DFT results

W<sub>5</sub>As<sub>4</sub> (I4/m), (110) slab, 13.6 Å thick film
functional: rev-vdW-DF2
work function: 4.27 eV

RuLaBa<sub>2</sub>O<sub>6</sub> (Fm-3m)
functional: PBEsol
remark: not the ground state
largest spin moment on one atom: 1.647 μB
experiment: RuLaBa2O6 (P-1): ordered moment 1.96 μB (powder, for Ru, neutron diffraction)

Pt<sub>2</sub>W<sub>3</sub>Cr<sub>3</sub> (R32)
functional: OFR2
density of states within about 0.4 eV of the Fermi level: 0.861 states/eV per atom
spin polarisation near the Fermi level: -5.36 %
largest spin moment on one atom: 1.210 μB

Co3Tl2O8 (C2/m)
functional: r²SCAN
volume: 11.0 Å³ per atom

YNaK<sub>2</sub>Cl<sub>6</sub> (R-3)
functional: PET-MAD-S 1.6+D3(BJ) (machine-learned potential)
highest zone-centre vibration of the computed cell: 287.6 cm⁻¹

TiAgIn (C2/m), (001) surface, 9.6 Å film
functional: WC
remark: doubtful: it includes the strain energy of another functional's geometry
surface energy: 1.22 J/m²

NbTa<sub>2</sub>SiC<sub>4</sub> (P3m1), (11-20) slab, 8.2 Å thick film
functional: SOGGA
work function: 4.03 eV

Bi<sub>3</sub>Y<sub>8</sub>SbTe<sub>4</sub> (R-3m), bromine substitutional on tellurium (Br<sub>Te</sub>) (site 1 of 2), 1/8 substitution
functional: r2SCAN+D3(BJ)
density of states within about 0.4 eV of the Fermi level: 0.428 states/eV per atom

In<sub>8</sub>Sr (I4/mmm), (100) slab, 4.9 Å thick film
functional: PBEsol
surface energy: 0.58 J/m²

Hf6ZrTi2 (P6/mmm)
functional: HSE06
density of states within about 0.2 eV of the Fermi level: 0.554 states/eV per atom

Al<sub>9</sub>CaSr<sub>4</sub> (R-3m)
functional: r²SCAN
formation energy: -0.29 eV per atom

Fr2PdBr6 (Fm-3m)
functional: HSE06
calculated smallest direct gap: 1.930 eV